{"compound": "FeAl2B2", "space_group": "P4/mbm", "method": "SevenNet-0 (machine-learned potential)", "bulk modulus B [GPa]": 166}
{"compound": "C10H6Te2", "space_group": "P-1", "method": "rVV10", "average electron effective mass [m₀]": 1.60}
{"compound": "TaMg2N3", "space_group": "C2/c", "method": "mBEEF", "ΔEf [eV/atom]": -1.27}
{"compound": "Ca3Al3Ge2NbO14", "space_group": "P321", "system": "on the lattice of Ca3Al3Si2NbO14", "method": "DD-RSH-CAM", "calculated lowest direct band-gap energy E_dir [eV]": 7.517}
{"compound": "C6H2Cl4", "space_group": "P21/c", "method": "HSE06+D3(BJ)", "remark": "doubtful: it includes the strain energy of another functional's geometry", "ΔEf [eV/atom]": -0.11}
{"compound": "Nb2WReSe8", "space_group": "Pmm2", "method": "HSE06", "mean density of states in a window of roughly ±0.4 eV centred on EF [states/eV per atom]": 0.242, "spin polarisation of the electronic states near the Fermi level [%]": -44.36, "maximum atom-resolved spin moment [Bohr magnetons]": 0.559}
{"compound": "Gd2CrO6", "space_group": "I-42m", "system": "on the lattice of Gd2MoO6", "method": "HSE06", "maximum atom-resolved spin moment [Bohr magnetons]": 6.848}
{"compound": "Ga2ZnTa", "space_group": "P4/mmm", "system": "at the lattice parameters of TaZnAl2", "method": "LDA", "mean density of states in a window of roughly ±0.2 eV centred on EF [states/eV per atom]": 0.506}
{"compound": "Ba4Hf3O10", "space_group": "I4/mmm", "system": "-3% uniaxial strain along [001]", "method": "r2SCAN", "calculated lowest direct band-gap energy E_dir [eV]": 4.146}
{"compound": "wolframite TaInO4", "space_group": "P2/c", "system": "(010) plane strained biaxially by +2%", "method": "PBEsol", "atomic volume [A^3/atom]": 12.3, "expt.": "unstrained TaInO4 (P2/c): volume = 11.98 Å³/atom (diffraction)"}
{"compound": "GaTaZrC", "space_group": "P-3m1", "method": "PET-MAD-S 1.6 (machine-learned potential)", "shear modulus (VRH average) [GPa]": 103.0, "polycrystalline Young's modulus (Hill) [GPa]": 254.0, "second-order elastic constant C11 [GPa]": 275.2, "second-order elastic constant C12 [GPa]": 87.26, "second-order elastic constant C13 [GPa]": 105.7, "second-order elastic constant C33 [GPa]": 284.1}
{"compound": "In4SnSe8", "space_group": "R3m", "system": "+3% uniaxial strain along [1-100]", "method": "PET-OMAD-S (machine-learned potential)", "elastic strain energy [meV per atom]": 2.305, "uniaxial stress (tension positive) [GPa]": 0.960}